Calculated properties

crystal; symmetry; lab value; theory; remark; result
NiGd; #63; a = 3.778, b = 10.334, c = 4.238 Å (295 K, on the paper's own axes); vdW-DF3-opt2; -; "unit-cell parameter a 3.708 Å; b lattice parameter 10.229 Å; c-axis lattice parameter 4.204 Å"
ScTbO3; #62; a = 5.454, b = 5.723, c = 7.915 Å (orthorhombic perovskite, single crystal, Pbnm setting, on the paper's own axes); r²SCAN; -; "unit-cell parameter a 5.726 Å; b lattice parameter 7.915 Å; c-axis lattice parameter 5.434 Å"
Ba2RbP5O15; #7; -; BLYP; -; "unit-cell parameter a 8.947 Å; b lattice parameter 7.542 Å; c-axis lattice parameter 14.325 Å; lattice parameter β 128.55 deg"
ZnCs2Ge3Se8; #19; a = 7.576, b = 12.619, c = 17.654 Å (293 K, diffraction, on the paper's own axes); RPBE; it relaxed far from the starting structure; "unit-cell parameter a 7.889 Å; b lattice parameter 14.972 Å; c-axis lattice parameter 18.385 Å"
wurtzite AlN; P63mc; a = 3.112, c = 4.98 Å; revPBE; -; "unit-cell parameter a 3.145 Å; c-axis lattice parameter 5.042 Å"
ScGdO3; #62; a = 5.481, c = 7.929 Å (orthorhombic perovskite, Pbnm setting, on the paper's own axes); GGA-PBE; -; "unit-cell parameter a 5.775 Å; b lattice parameter 8.016 Å; c-axis lattice parameter 5.512 Å"
Li2MoO6Te; #14; -; PBE+D3; -; "unit-cell parameter a 5.358 Å; b lattice parameter 13.089 Å; c-axis lattice parameter 8.411 Å; lattice parameter β 124.91 deg"
LuNaS2; #166; a = 3.891, c = 19.85 Å (300 K, diffraction); BLYP; -; "unit-cell parameter a 3.964 Å; c-axis lattice parameter 20.291 Å"
ZnBr2; #142; a = 11.434, c = 21.8 Å; vdW-DF2; -; "unit-cell parameter a 11.658 Å; c-axis lattice parameter 22.680 Å"
β-HfB2O5; -; a = 4.385, b = 6.906, c = 8.976 Å (X-ray diffraction, on the paper's own axes); B3LYP; -; "unit-cell parameter a 4.423 Å; b lattice parameter 6.941 Å; c-axis lattice parameter 9.025 Å; lattice parameter β 90.60 deg"
KPb2Cl5; P21/c; -; r2SCAN0; it relaxed far from the starting structure; "unit-cell parameter a 8.843 Å; b lattice parameter 7.994 Å; c-axis lattice parameter 12.541 Å; lattice parameter β 90.06 deg"
CrAs; Pnma; a = 5.652, b = 3.465, c = 6.209 Å (powder X-ray diffraction, on the paper's own axes); rVV10; -; "unit-cell parameter a 5.574 Å; b lattice parameter 3.688 Å; c-axis lattice parameter 6.217 Å"